Within HSE06, CaMgGe2P4 (I-4) (in the CaMgSi2P4 lattice) is found to have a theoretical smallest direct gap of 1.530 eV and a hole mass (harmonic mean over directions) of 0.451 m_e.

C32H30O8S2 (P-1) was studied in HISS, where its theoretical smallest direct gap equals 1.301 eV.

Experimentally, unstrained Cu2HgGeS4 (high-temperature orthorhombic, Pmn21) has a band gap of 1.6 eV. stannite Cu2HgGeS4 ((110)-plane biaxial strain: -3%, cell clamped out of plane) was studied in HSE06, where its theoretical smallest direct gap equals 1.263 eV, its energy relative to the unstrained cell equals 20.28 meV/atom and its mean in-plane stress, positive in tension equals -5.731 GPa.

Within r2SCAN, K2Sn4SeS7 (P1) (+3% biaxial strain in the (010) plane, other dimensions held) is found to have a theoretical smallest direct gap of 2.240 eV.

Na2PbGe2Te4 (C2/m) was studied in HSE06, where its theoretical smallest direct gap equals 1.213 eV.

Within vdW-DF-cx, C7H5NO5 (P-1) is found to have a theoretical smallest direct gap of 2.485 eV.

Within optB88-vdW, ZrGeSi2O8 (P3) is found to have a theoretical smallest direct gap of 4.830 eV.

Ba2Na4Sn2SeS5Te2 (Cm) was studied in M06-SX, where its theoretical smallest direct gap equals 3.214 eV.

SiSe2 (silicon diselenide) (P-3m1) (under uniaxial strain of -1% in the [11-20] direction) was studied in SCAN0, where its theoretical smallest direct gap equals 2.845 eV.

IrBiS (P213) was studied in HSE06, where its theoretical smallest direct gap equals 1.819 eV and its hole mass (harmonic mean over directions) equals 0.362 m_e.

Experiment gives PbTe (rocksalt, Fm-3m) a smallest direct gap of 0.32 eV (300 K). PbTe (P63/mmc) was studied in HSE06, where its theoretical smallest direct gap equals 0.520 eV.

In experiments on BaZrN2 (P4/nmm), the smallest direct gap is 1.99 eV (298 K, diffuse reflectance). Within r2SCAN+rVV10, BaZrN2 (P4/nmm) is found to have a theoretical smallest direct gap of 1.425 eV.

In experiments on Ba2BiTaO6 (R-3), the band gap is 3.2 eV (film, 40 nm, optical absorption). Within PBE0, Ba2BiTaO6 (C2/m) (-3% uniaxial strain along [010]) is found to have a theoretical smallest direct gap of 4.090 eV.

TiSn2O6 (P-31m) (in the ZrSn2O6 lattice) was studied in HSE06, where its theoretical smallest direct gap equals 3.741 eV.

In experiments on BiNbO4 (P-1), the optical gap is 3.36 eV (at an unstated temperature, by diffuse reflectance, on a polycrystal). BiNbO4 (bismuth niobate) (Cmc21) (ε_biax = -1.5% in the (001) plane) was studied in r2SCAN+rVV10, where its theoretical smallest direct gap equals 3.227 eV.

Within DD-RSH-CAM, K2SF2Cl4 (I4/mmm) is found to have a theoretical smallest direct gap of 4.520 eV.

Within PBEsol, Be2SSe (I-42d) is found to have a theoretical smallest direct gap of 2.602 eV.

LiNbIrTl (F-43m) (on the lattice of LiNbIrAl) was studied in vdW-DF-C09, where its theoretical smallest direct gap equals 1.142 eV.

Cu2TiSe2Te (Imm2) was studied in r2SCAN, where its theoretical smallest direct gap equals 0.609 eV.

KHF2 (potassium bifluoride) (R-3m) was studied in HSE06, where its theoretical smallest direct gap equals 8.668 eV.

Within PBEsol, K2In2S3Te (C2) is found to have a theoretical smallest direct gap of 1.773 eV.

Ba2TlSbO6 (Fm-3m) (-4.5% biaxial strain in the (001) plane) was studied in r2SCAN, where its theoretical smallest direct gap equals 0.783 eV.

Nb2Re2S7Te (Pm) was studied in HISS, where its theoretical smallest direct gap equals 1.597 eV.

Within HSE06, GaAl5SbAs5 (Pmm2) (applied [100]–[010] shear of +4.5%) is found to have a theoretical smallest direct gap of 1.581 eV, a hole mass (harmonic mean over directions) of 0.265 m_e, an energy relative to the unstrained cell of 4.522 meV/atom and a shear stress of 1.359 GPa.

C6H12N2O4 (P-1) (external pressure of 1 GPa) was studied in LC-ωPBE, where its theoretical smallest direct gap equals 10.52 eV.

Zn4Cd6SeSTe8 (P1) (ε_biax = +0.5% in the (001) plane) was studied in HSE06, where its theoretical smallest direct gap equals 1.640 eV.

CdZrN2 (I41/amd) (+0.5% uniaxial strain along [001]) was studied in LDA, where its theoretical smallest direct gap equals 1.490 eV.

Within MN12-SX, MgCdHgSe3 (C2221) is found to have a theoretical smallest direct gap of 1.495 eV.

Within r2SCAN, GeSc2S2Te2 (Imm2) (remark: doubtful: the gap is so narrow that the bands may be crossed or inverted) is found to have a theoretical smallest direct gap of 0.666 eV.

C8H7NO2 (P21) (external pressure of 0.5 GPa) was studied in HSE06+D3(BJ), where its theoretical smallest direct gap equals 3.595 eV.

Rb2Sn2SbBi (P3m1) was studied in TPSSh (remark: doubtful: the step to a band edge, which was taken from another method's bands, may not hold here), where its theoretical smallest direct gap equals 0.561 eV.

As measured, unstrained ScNbO4 (monoclinic wolframite-type, P2/c) has a band gap of 4.8 eV (powder, UV-vis diffuse reflectance). ScNbO4 (scandium niobate) (Cmmm) (under uniaxial strain of +1.6% in the [100] direction) was studied in HSE06, where its theoretical smallest direct gap equals 3.688 eV and its hole mass (harmonic mean over directions) equals 2.019 m_e.